When iron palladium nitride (Fe5PdN4) in P-4m2 is calculated with DFT (r2SCAN), the maximum local magnetic moment is 3.06 μB, the magnetic polarization J is 0.33 T, the Fermi-level spin polarization magnitude is 15 % and the energy advantage of parallel spin alignment over the best alternative arrangement is -116.2 meV per magnetic atom. We ran DFT-PBE on gallium molybdenum selenide (GaMo4Se8) in Imm2 and found that its formation energy is -0.6 eV atom⁻¹. We ran r2SCANh on hollandite-type MnO2 and found that its electronic band gap (r2SCANh hybrid meta-GGA) is 2.60 eV. In the lab, it shows a band gap of 1.3 eV (α). We ran DFT-PBE on cubic perovskite SrFeO3 and found that its density is 5.61 g/cc, its energy relative to the most stable decomposition products is -15 meV atom⁻¹, its cohesive energy of the solid is 5.17 eV atom⁻¹ and its density of states at the Fermi level is 0.22 per eV per atom. When it is measured, the density is 5.488 g/cm³ (perovskite, from unit-cell volume). We ran DFT (r2SCAN) on copper sulfide (CuS) in R-3m and found that its average volume per atom is 18 Å^3/atom. In experiments on CuS (P63/mmc), the volume is 17.04 Å³/atom (diffraction). When Li4BN2(N3) in Cmmm is calculated with r2SCAN+rVV10, the density is 1.48 g/cc and the cohesive energy of the solid is 4.30 eV atom⁻¹. We ran r2SCAN+rVV10 on thallium cadmium telluride (Tl2Cd3Te4) in C2/c and found that its computed direct band gap is 1.10 eV. When K2PtBi2 intermetallic in Cmcm is calculated with hybrid DFT (HSE06), the computed band gap Eg is 0.4 eV. When scandium nickel arsenide (ScNi4As2) in P42/mnm is calculated with DFT (r2SCAN), the net magnetization is 0.0 Bohr magnetons per atom. When iron osmium chloride (FeOsCl8) in Cmcm is calculated with r2SCAN+U+rVV10, the net magnetization is 0.0 Bohr magnetons per atom. When GdMg in P4/mmm is calculated with DFT (r2SCAN), the bulk modulus B0 is 41 GPa. When calcium manganese oxide (CaMn4O8) in Pmmn is calculated with r2SCAN+U, the average volume per atom is 13 Å^3/atom. When Hg7O6Cl2 in P-1 is calculated with r2SCAN+D4, the computed direct band gap is 1.84 eV. We ran r2SCAN+U on cesium cobalt fluoride (Cs2Co3F12) in C2/m and found that its average volume per atom is 17 Å^3/atom. We ran DFT-PBE on copper molybdenum oxide (Cu2MoO4) in I41/amd and found that its net magnetization is 0.0 Bohr magnetons per atom. When As2O3 in P2/c is calculated with DFT-PBE, the computed direct band gap is 2.20 eV. As measured, As2O3 (monoclinic, P21/c) has a band gap of 4.0 eV. We ran DFT (r2SCAN) on rubidium sodium nickel oxide (RbNaNiO3) in C2/c and found that its density is 4.29 g/cc, its energy relative to the most stable decomposition products is 54 meV atom⁻¹ and its cohesive energy of the solid is 3.76 eV atom⁻¹. We ran r2SCAN+rVV10 on ScTa2O6Br in Cmcm and found that its average volume per atom is 15 Å^3/atom. We ran r2SCAN+U on PbCo(TeO3)2 in P21 and found that its formation energy is -1.2 eV atom⁻¹. We ran DFT (r2SCAN) on Tl2UTcO6 in Fm-3m and found that its maximum local magnetic moment is 1.56 μB, its magnetic polarization J is 0.00 T and its energy advantage of parallel spin alignment over the best alternative arrangement is -52.1 meV per magnetic atom. We ran DFT (r2SCAN) on EuNbO3 in Imma and found that its density is 7.51 g/cc, its energy relative to the most stable decomposition products is 22 meV atom⁻¹, its cohesive energy of the solid is 6.49 eV atom⁻¹ and its density of states at the Fermi level is 0.33 per eV per atom. When Nd3CoNi2Ga3 intermetallic in P-62m is calculated with DFT-PBE, the density is 7.83 g/cc and the density of states at the Fermi level is 0.77 per eV per atom. We ran DFT (r2SCAN) on magnesium iron rhodium boride (Mg2FeRh5B2) in P4/mbm and found that its density is 8.42 g/cc, its energy relative to the most stable decomposition products is -49 meV atom⁻¹, its cohesive energy of the solid is 5.33 eV atom⁻¹ and its density of states at the Fermi level is 0.25 per eV per atom. We ran DFT (r2SCAN) on lithium rhodium antimonide (Li2RhSb) in F-43m and found that its density is 6.56 g/cc, its energy relative to the most stable decomposition products is 80 meV atom⁻¹, its cohesive energy of the solid is 3.38 eV atom⁻¹ and its density of states at the Fermi level is 0.44 per eV per atom.